BaAl2S4 (space group No. 97); r²SCAN+rVV10; calculated energy band gap 4.09 eV; vs experiment: BaAl2S4 (cubic, Pa-3): band gap = 4.1 eV
LiAlSe2 (space group No. 122); HSE06; calculated energy band gap 4.00 eV; vs experiment: LiAlSe2 (Pna21): band gap = 3.6 eV (powder, optical band gap)
KMg4(BO3)3 (space group No. 13); HSE06; calculated energy band gap 5.20 eV
Li2PbO3 (space group No. 12); r2SCAN; calculated energy band gap 2.12 eV
RbReO3 (space group No. 221); PBEsol; calculated energy band gap 0.00 eV
K2MnSbCl (space group No. 129); HSE06; calculated energy band gap 1.62 eV
In2TeSe2 (space group No. 8); HSE06; calculated energy band gap 1.09 eV
MoSe2 (space group P63/mmc); HSE06+D3; calculated energy band gap 1.22 eV; vs experiment: band gap = 1.1 eV (2H, bulk, indirect)
Cs2TaSbO6 (space group No. 11); HSE06; calculated energy band gap 4.26 eV
Th3NiGa2Al3 (space group No. 189); r2SCAN; calculated energy band gap 0.00 eV
Li2Be2O3 (space group No. 12); r2SCAN; calculated energy band gap 6.15 eV
arsenopyrite-type RuSbTe; HSE06; calculated energy band gap 1.09 eV; vs experiment: band gap = 0.5 eV